delafossite copper scandium oxide (R-3m) by HSE06 -> calculated band gap 3.6 eV; vs expt.: optical gap 3.88 eV (3-layer polytype, powder, UV-vis absorption spectra)
carborundum (SiC) (P-3m1), (0001)-oriented surface by r2SCAN+rVV10 -> VBM depth below vacuum (semi-local functional) 4.46 eV, electron affinity χ from a semilocal functional 3.91 eV; vs expt.: SiC (4H, P63mc): electron affinity 3.1 eV ((0001) face); SiC (cubic, F-43m): ionisation energy 7 eV (photoemission threshold)
HgSn13Se26 (P-1) by r2SCAN+rVV10 -> compression modulus 32 GPa
Li2PtSi (F-43m) by r²SCAN -> net magnetization 0.0 μB/atom